Computed values

crystal  symmetry  system  lab value  functional  remark  theoretical band gap [eV]
Ta3NbSn2O12  P1  -  -  DFT-HSE06  -  2.91
Ti5Si(10-10) surface  R32  film 5.7 angstroms in thickness  -  DFT-HSE06  -  0.00
In2Al3P3Sb2  R3m  -  -  HISS  -  0.56
InAlS3  Cmc21  -  -  DFT (LDA)  -  1.88
BeZnS2(0 1 0) surface  Pmc21  film 6.3 angstroms in thickness  -  DFT-HSE06  -  4.30
PtSe2  R-3m  ultrathin sheet, 1-layer  PtSe2 (1T monolayer, P-3m1): band gap = 1.79 eV (monolayer, film, scanning tunneling spectroscopy)  v2-sregTM  -  1.46
Ti5Pt4Pd(1 1 0) surface  P4/mmm  film 5.9 angstroms in thickness  -  DFT-HSE06  -  0.00
HgPF6Br  P1  ultrathin sheet, 2-layer slab  -  PBEsol+D3  doubtful: the gap is so narrow that the bands may be crossed or inverted  0.05
MgPd8(1 1 0) surface  I4/mmm  film 11.7 angstroms in thickness  -  DFT-HSE06  -  0.00
W2RuPt(1 0 0) surface  I4/mmm  film 3.9 angstroms in thickness  -  DFT-PBEsol  -  0.00
In3B2PAs4  Imm2  (100) surface, 7.6 Å film  -  DFT-PBEsol  -  0.00
ZrTiSe2Te2  P2/m  -  -  rVV10  -  0.00
Pt4Pd3  Immm  (010) surface, 5.9 Å film  -  DFT-r2SCAN  -  0.00
ZrTa2Fe3(1 1 0) surface  P4/mmm  film 8.6 angstroms in thickness  -  DFT-PBEsol  -  0.00
Ti5Tl3  Cmmm  -  -  DFT-r2SCAN  -  0.00
CaAuInGa  Cmc21  (110) surface, 4.2 Å film  -  MS1  -  0.00
Fe4Zn3  -  (001) thin film, around 10 Å thick, {100} surface in the parent cubic setting, substitutional In on the outermost Zn sites  -  DFT (LDA)  -  0.00
KNaLaNbO5(1 0 0) surface  P4/nmm  film 8.6 angstroms in thickness  -  HSE12s  -  4.30
Pt2PdB(1 0 0) surface  Cmcm  film 6.7 angstroms in thickness  -  HSE12s  -  0.00
Ga3P2As(0 1 0) surface  Cc  film 5.8 angstroms in thickness  -  DFT-HSE06  -  1.05
Mg2Pd2In3(1 0 0) surface  C2/m  film 9.1 angstroms in thickness  -  MS1  -  0.00
LaNi2Ga  P63/mmc  (10-10) surface, 7.2 Å film  -  HSEsol  -  0.00
Rh2NiGa3(1 0 1) surface  P4/mmm  film 11.3 angstroms in thickness  -  HSE12+SOC  -  0.00
Y2FeAl4Ga2  I4/mmm  -  -  PBEsol+DMFT  -  0.00
TaMo3Rh2Co2  Fmm2  -  -  DFT-r2SCAN  -  0.00
ScTiSnN  P63mc  -  -  DFT-PBEsol  -  0.00
Rh5Al  -  (101) thin film, around 11 Å thick, {331} surface in the parent cubic setting, substitutional Ir on the outermost Rh sites  -  HSEsol  -  0.00
IrAsTe  Pca21  (010) surface, 6.2 Å film  -  DFT-HSE06  -  1.46
FrHPo  Amm2  -  -  SCAN  -  0.00
ZnVO3(0 1 0) surface  Cmcm  film 20.3 angstroms in thickness  -  DFT-HSE06  -  3.26
RbNaTlBi(11-20) surface  R3m  film 5.3 angstroms in thickness  -  DFT-HSE06  -  0.96
RbAgO2  C2/c  (100) surface, 6.5 Å film  -  HISS  -  3.65